Simulation summary

hexagonal gadolinium oxide [P-3m1]
functional: a learned potential, harmonic, on a structure that the potential relaxed and DFT didn't
wavenumber of the lowest-lying q = 0 optical phonon computed with an ML potential (negative for an unstable mode): 107 1/cm
maximum phonon frequency at Γ from a machine-learned interatomic potential (no NAC): 482 1/cm
lowest phonon frequency at cell-doubling wavevectors from a machine-learning potential (negative if imaginary): 66 1/cm
wavenumber of the largest imaginary mode from a machine-learned force field (written as negative, 0 if absent): 0 1/cm
upper limit of the phonon spectrum predicted by an ML potential: 580 1/cm
average phonon frequency from a machine-learning interatomic potential: 288 1/cm
experiment: Gd2O3 (Ia-3): highest zone-centre phonon 569 cm⁻¹ (powder, Raman)

GaCo3Gd2 [R-3m]
functional: DFT-r2SCAN
density ρ: 9.16 g/cm³
formation energy ΔEcp relative to the most competing phases: 57 meV atom⁻¹
E_coh per atom: 4.41 eV/atom
N(EF): 0.58 per eV per atom

CsRb2LuTa2O8 [P-3m1]
functional: DFT-r2SCAN
mean atomic volume: 19.0 Å³/atom

Re2YB2 [Fddd], non-spin-polarized
functional: DFT-r2SCAN
mean atomic volume: 14.9 Å³/atom